The neutral P vacancy (next to 2 Ga and 2 In) in orthorhombic ordered In0.25Ga0.75P0.5As0.5 [Pmm2] (supercell size: 32 atoms) was studied in PBEsol (remark: doubtful), where its highest spin magnetic moment among all atomic sites equals 0.059 μ_B.

Within r2SCAN, trigonal SrRuOsO6 [P312] (remark: doubtful) is found to have a highest spin magnetic moment among all atomic sites of 1.460 μ_B.

The (100) facet of tetragonal Rb2NiCl5 [I4mm] (10.5 Å slab) was studied in HISS, where its highest spin magnetic moment among all atomic sites equals 1.073 μ_B.

Within r2SCAN, a thin film exposing the (100) face of CuBiO3 (ca. 10 Å thick, in the ordered crystal's own setting, outermost Bi sites occupied by P) (remark: doubtful: the cell isn't fully relaxed) is found to have a highest spin magnetic moment among all atomic sites of 0.673 μ_B.

Within MS-B86bl, UGeO4 [I41/a] is found to have a highest spin magnetic moment among all atomic sites of 1.964 μ_B.

monoclinic ordered CaFeO2Br0.5Cl0.5 [Cm] was studied in MS-B86bl, where its highest spin magnetic moment among all atomic sites equals 4.081 μ_B.

Within vdW-DF2, cubic Cs2MnCl6 [Fm-3m] is found to have a highest spin magnetic moment among all atomic sites of 2.780 μ_B.

monoclinic copper sulfate [P21/m] was studied in optB86b-vdW+SOC (remark: not the ground state), where its highest spin magnetic moment among all atomic sites equals 0.582 μ_B and its maximum absolute local orbital moment equals 0.060 μ_B. When CuSO4 (Pnma) is measured, the ordered moment is 0.83 μB (for Cu, 4.2 K).

trigonal CaMnF6 [P312] was studied in WC, where its highest spin magnetic moment among all atomic sites equals 2.653 μ_B.

Within r2SCANh, the neutral N vacancy (site 1 of 3) in orthorhombic Sr2LaNbN4 [Pmn21] (supercell size: 32 atoms) (remark: doubtful: differences from other cells or methods may come from unequal k-meshes, smearings or other settings) is found to have a highest spin magnetic moment among all atomic sites of 0.041 μ_B.

Within PBEsol, a sheet of MnS2 (remark: doubtful: the moment doesn't fit the electron count, so bands are partly filled on this k-mesh) is found to have a highest spin magnetic moment among all atomic sites of 2.616 μ_B.

The (11-20) facet of trigonal SrFeO6I [P312] (5.2 Å slab) was studied in r2SCAN (remark: not the ground state; doubtful: two programs disagree under PBEsol), where its highest spin magnetic moment among all atomic sites equals 2.108 μ_B.

Within PBEsol, triclinic Na2Cu3Ge4O12 [P-1] (remark: not the ground state) is found to have a highest spin magnetic moment among all atomic sites of 0.612 μ_B.

Within HISS, rhombohedral LiHoSe2 [R-3m] is found to have a highest spin magnetic moment among all atomic sites of 4.005 μ_B.

The (110) facet of orthorhombic Rb2RhCo2S4 [Fmmm] (9.8 Å slab) was studied in r2SCAN+rVV10, where its highest spin magnetic moment among all atomic sites equals 1.801 μ_B.

Within r2SCAN, trigonal BaOsCoO6 [P312] is found to have a highest spin magnetic moment among all atomic sites of 0.532 μ_B.

Within r2SCAN, the (010) surface of NaMn3O6 [C2/m] (12.6 Å film) is found to have a highest spin magnetic moment among all atomic sites of 3.603 μ_B.

Within r2SCAN+rVV10, triclinic MnVP2O8F2 [P-1] is found to have a highest spin magnetic moment among all atomic sites of 3.409 μ_B.

Within r2SCANh, C substituting for O (site 3 of 3) in SrTa4O11 [P6322] (1 in 22) (remark: doubtful: differences from other cells or methods may come from unequal k-meshes, smearings or other settings) is found to have a highest spin magnetic moment among all atomic sites of 0.773 μ_B.

Within r2SCAN+rVV10, the (11-20) surface of TlCoBiCl6 [P312] (6.7 Å film) is found to have a highest spin magnetic moment among all atomic sites of 2.555 μ_B.

Within r2SCAN+rVV10, a neutral Co-on-Sn antisite (next to 2 Ag, 1 Au, 3 Co and 3 Sn) in monoclinic Co2AuAgSn4 [P2/m] (supercell size: 32 atoms) (remark: doubtful) is found to have a highest spin magnetic moment among all atomic sites of 2.144 μ_B.

monoclinic MgMnIn4Se3S5 [Cm] was studied in HSE06, where its highest spin magnetic moment among all atomic sites equals 4.475 μ_B.

The (010) facet of triclinic VRuO3 [P-1] (4.2 Å slab) was studied in r2SCAN, where its highest spin magnetic moment among all atomic sites equals 0.000 μ_B.

A neutral Pt vacancy (6-fold site) in MnPt3O6 [Cmmm] (30-atom cell) was studied in HISS (remark: not the ground state; doubtful: the result may have an error that comes from the set-up or the analysis), where its highest spin magnetic moment among all atomic sites equals 3.887 μ_B.

Within r2SCAN, Al at the Fe position in triclinic Cs4FeO3 [P-1] (substituted fraction x = 1/4) is found to have a highest spin magnetic moment among all atomic sites of 3.280 μ_B.

Within r2SCAN, Fe3Ge [Fm-3m] is found to have a highest spin magnetic moment among all atomic sites of 2.696 μ_B. Measurements on Fe3Ge (Pm-3m) find an ordered moment of 2.2 μB (for Fe, magnetization and Mossbauer spectroscopy).

The (100) facet of orthorhombic H2MnOCl2 [Pnma] (13.3 Å slab) was studied in HSE06 (remark: doubtful: the result may have an error that comes from the set-up or the analysis), where its highest spin magnetic moment among all atomic sites equals 4.440 μ_B.

Within PBEsol+U, Cr3Mn3O8 [C2/m] (remark: not the ground state) is found to have a highest spin magnetic moment among all atomic sites of 4.627 μ_B.

Within PBEsol, orthorhombic Mn6Fe5Ge [Cmmm] (remark: doubtful) is found to have a highest spin magnetic moment among all atomic sites of 2.006 μ_B.

tetragonal Ba3VO5 [I4/mcm] was studied in WC, where its highest spin magnetic moment among all atomic sites equals 0.784 μ_B.

Within PBEsol, Ta at the La position in rhombohedral lanthanum aluminate [R-3c] (substituted fraction x = 1/8) (remark: doubtful) is found to have a highest spin magnetic moment among all atomic sites of 0.731 μ_B.

Within EV93, HfV2O6 [C2/m] is found to have a highest spin magnetic moment among all atomic sites of 1.003 μ_B.